Calculated properties

Q: What does SevenNet-0 (machine-learned potential) give for Zr2Nb4FeAs2 (space group Amm2, no. 38)?
A: The mean atomic volume is 18 Å^3/atom.

Task: estimate the MACE-MPA-0 (machine-learned potential) result for CsGaSe2 (space group Immm) (at 8 GPa).
Answer: mean atomic volume 27 Å^3/atom

Task: estimate the PET-MAD-S 1.6 (machine-learned potential) result for Y2Pt (space group Pnma).
Answer: mean atomic volume 25 Å^3/atom

Q: What does DFT-PBEsol give for ZrTiPd2Si4 (space group Pm) (+0.75% biaxial strain in the (001) plane)?
A: The mean atomic volume is 15 Å^3/atom.

Task: estimate the BLYP result for Ca3AsBrCl2 (space group P4/mmm).
Answer: mean atomic volume 30 Å^3/atom

Task: estimate the DFT-PBEsol result for Ti2VRuN4 (space group P-6m2, no. 187).
Answer: mean atomic volume 9 Å^3/atom

Q: What does DFT-PBEsol give for Ba3HfTi2O9 (space group Amm2)?
A: The mean atomic volume is 13 Å^3/atom.

Task: estimate the DFT-r2SCAN result for AIS (space group Amm2, no. 38).
Answer: mean atomic volume 25 Å^3/atom
When AgInS2 (R-3m) is measured, the volume is 19.76 Å³/atom (diffraction).

Task: estimate the PET-OMat-S+D3(BJ) (machine-learned potential) result for C2N2O6S2 (space group C2/c, no. 15) (1.5 GPa).
Answer: mean atomic volume 12 Å^3/atom

Task: estimate the mBEEF result for YAlB2O6 (space group R-3).
Answer: mean atomic volume 10 Å^3/atom

Task: estimate the DFT-PBEsol result for AgCuSnTe3 (space group P21/m, no. 11) ([100] axis strained uniaxially by -1.6%).
Answer: mean atomic volume 25 Å^3/atom

Q: What does DFT-PBEsol give for RhFeP2 (space group P21/m, no. 11)?
A: The mean atomic volume is 12 Å^3/atom.

Task: estimate the DFT-PBEsol result for ordered Ba0.5Sr0.5ZrO3 (space group P4/mmm, no. 123).
Answer: mean atomic volume 14 Å^3/atom

Q: What does MS-PBEl give for PtSbSe (space group P213, no. 198)?
A: The mean atomic volume is 21 Å^3/atom.

Q: What does SG4 give for B19 TiPt?
A: The mean atomic volume is 15 Å^3/atom.
In experiments on TiPt (Pm-3m), the volume is 16.26 Å³/atom (diffraction).

Q: What does DFT-HSE06 give for NbAu (space group P4/mmm, no. 123)?
A: The mean atomic volume is 17 Å^3/atom.

Q: What does DFT-PBEsol give for K2Mg2SbBi (space group I-4m2, no. 119)?
A: The mean atomic volume is 32 Å^3/atom.

Task: estimate the DFT-HSE06 result for In2Al5P5Sb2 (space group R3m) (+1.5% uniaxial strain along [11-20]).
Answer: mean atomic volume 24 Å^3/atom

Q: What does DFT-r2SCAN give for Ta2Co (space group I4/mcm) (+0.8% uniaxial strain along [001])?
A: The mean atomic volume is 15 Å^3/atom.
Experiment gives unstrained Ta2Co (I4/mcm) a volume of 15.49 Å³/atom (diffraction).

Q: What does DFT-r2SCAN give for MgAu2SiSe4 (space group I-42m, no. 121)?
A: The mean atomic volume is 25 Å^3/atom.

Task: estimate the rVV10 result for C6H5NO3 (space group P21/m, no. 11) (2 GPa).
Answer: mean atomic volume 9 Å^3/atom
In experiments on C6H5NO3 (P21/m) at ambient pressure, the volume is 9.91 Å³/atom (125 K, diffraction).

Task: estimate the DFT-r2SCAN result for W3As4 (space group I4/mmm, no. 139).
Answer: mean atomic volume 16 Å^3/atom

Task: estimate the DFT-PBEsol result for zirconium monosulfide (space group P4/nmm, no. 129) ([100] axis strained uniaxially by +2%).
Answer: mean atomic volume 17 Å^3/atom
In experiments on unstrained ZrS (P4/nmm), the volume is 19.88 Å³/atom (diffraction).

Task: estimate the DFT-PBEsol result for ordered AgCdIn0.5Ga0.5 (space group Pm, no. 6) ((001) in-plane biaxial strain of +2.4%).
Answer: mean atomic volume 20 Å^3/atom